[r2SCAN] KNaVO3 (C2/c, No. 15): net magnetization = 0.17 μ_B/atom
[SevenNet-0 (machine-learned potential)] ScAgF4 (R-3m, No. 166) (remark: without LO-TO splitting): highest phonon wavenumber at q = 0 (without LO–TO splitting) = 447 cm-1
[optB88-vdW] WMoSe3Te, 2D slab (remark: doubtful): ionization potential (IP) = 5.70 eV
[SevenNet-l3i5 (machine-learned potential)] CdPO3 (R3, No. 146), uniaxially strained by +1.2% along [0001]: cell volume per atom = 18.0 Å³ per atom
[PBE] zinc blende technetium mononitride: calculated density = 7.798 g/cm^3, mean NN distance = 1.978 Å, a-axis length = 4.568 Å, shortest distance between technetium and a neighbouring atom = 1.978 Å
[PBEsol] NaBaTiNbO6 (F-43m, No. 216): cell volume per atom = 12.4 Å³ per atom
[LDA] Ti2ZrMoC4 (C2/m, No. 12): cell volume per atom = 10.4 Å³ per atom
[LDA] Ge2Si (Pmn2_1, No. 31): computed minimum direct band gap = 0.453 eV
[PBEsol] 4H-silicon carbide, at 2.5 GPa: min. optical phonon freq. at Γ (imag. as negative) = 189.1 cm-1
[mBJ] cadmium sulphide (P6_3mc, No. 186), in the unit cell of CdSe: conduction-band effective mass = 0.25 m0 [experiment: unstrained CdS (wurtzite, P63mc): electron mass 0.205 m_e (single crystal, exciton magneto-absorption)]
[MACE-MPA-0 (machine-learned potential)] NbMoCo2Si2 (Pmn21): min. optical phonon freq. at Γ (imag. as negative) = 127.5 cm-1
[LDA] Sn2SSe, 2D slab: mean NN distance = 2.603 Å, geometric thickness (center to center of the outermost atoms) = 2.819 Å, a-axis length = 4.105 Å, lattice parameter b = 8.195 Å, average nearest-neighbor distance at the 3-coordinate Sn site = 2.773 Å
[PBE+D3(BJ)] antifluorite lithium telluride (Fm-3m, No. 225): cell volume per atom = 21.3 Å³ per atom [experiment: volume 22.93 Å³/atom (diffraction)]
[PBE] SnPb3C2Ge2 (P3m1, No. 156): DOS within ~0.2 eV of E_F = 0.241 states/eV per atom
[mBJ] lithium manganese arsenate (I-4, No. 82): conduction-band effective mass = 0.66 m0
[LDA] Cs2HF (R-3m, No. 166), uniaxially strained by +2.4% along [0001]: elastic strain energy = 1.048 meV/atom, σ (uniaxial, tension positive) = 0.523 GPa
[PBE] Sn4S5Se3 (Cm) (remark: doubtful): hole conductivity effective mass (directional harmonic mean) = 0.766 m0
[EAM (force field)] ZrWMo (Imma), +1% biaxial strain in the (001) plane: elastic strain energy = 3.963 meV/atom, mean in-plane normal stress in the tension-positive convention = 3.412 GPa
[PBEsol] Sc2GaAl3N6 (Cm, No. 8), uniaxially strained by +2% along [001]: conduction-band effective mass = 0.29 m0
[PBEsol+D3(BJ)] SnGe (P6_3mc, No. 186) (remark: doubtful: it includes the strain energy of another functional's geometry): ΔE relative to the ZB phase = 15.89 meV/atom
[SevenNet-0 (machine-learned potential)] α-CdSO4 (Pmn21): cell volume per atom = 13.1 Å³ per atom [experiment: volume 12.12 Å³/atom (diffraction)]
[PBE] cesium lithium chromate (F-43m, No. 216), (111) plane strained biaxially by +3% (remark: doubtful): conduction-band effective mass = 3.63 m0
[RPBE] Ti2SSe3, 2D slab, in the unit cell of Sn2SSe3: CBM depth below vacuum = 5.23 eV
[PBEsol] In2Ga2As3P (P3m1, No. 156): cell volume per atom = 24.7 Å³ per atom
[SevenNet-0 (machine-learned potential)] Sc5In2N7 (C2/m, No. 12), (010) plane strained biaxially by -0.8%: elastic strain energy = 1.640 meV/atom, mean in-plane normal stress in the tension-positive convention = -2.796 GPa
[MACE-MPA-0 (machine-learned potential)] BaPbSn2S4 (C2/m, No. 12), (010) plane strained biaxially by +1.5%: elastic strain energy = 2.184 meV/atom, mean in-plane normal stress in the tension-positive convention = 0.805 GPa
[PBEsol] In3P2As (P3m1, No. 156): cell volume per atom = 26.3 Å³ per atom
[LDA] LaBi2AlO6 (R3), on the lattice of LaBi2FeO6: computed bandgap energy = 2.76 eV
[r2SCAN+D3(BJ)] lithium phosphide (Fm-3m, No. 225): bulk modulus B = 49 GPa [experiment: Li3P (hexagonal Na3As-type, P63/mmc): bulk modulus 30 GPa (powder, 300 K, XRD pressure-volume data)]
[PBE] Co3ZnF8 (P2/m, No. 10), uniaxially strained by +3% along [010]: largest single-site spin moment (m_max) = 2.706 μ_B, elastic strain energy = 3.687 meV/atom, σ (uniaxial, tension positive) = 3.419 GPa
[PBE] InGa6AlN8 (P-42m, No. 111), (001) plane strained biaxially by -2.4%: elastic strain energy = 11.34 meV/atom, mean in-plane normal stress in the tension-positive convention = -6.013 GPa
[GFN1-xTB (tight binding)] Si3Ge5 (P-43m), +0.5% biaxial strain in the (001) plane: cell volume per atom = 23.5 Å³ per atom